{"formula": "KNbO3", "sg": "Amm2", "case": "+1.2% biaxial strain in the (001) plane", "xc": "GGA-PBEsol", "remark": "without LO-TO splitting", "highest phonon wavenumber at q = 0 (without LO–TO splitting) [1/cm]": 560, "measured": "unstrained KNbO3 (orthorhombic perovskite, Amm2): highest zone-centre phonon = 602 cm⁻¹ (ceramic, 300 K, Raman scattering)"}
{"formula": "MgAuPtAl", "sg": "F-43m", "xc": "r²SCAN", "atomic volume [Å3/atom]": 16}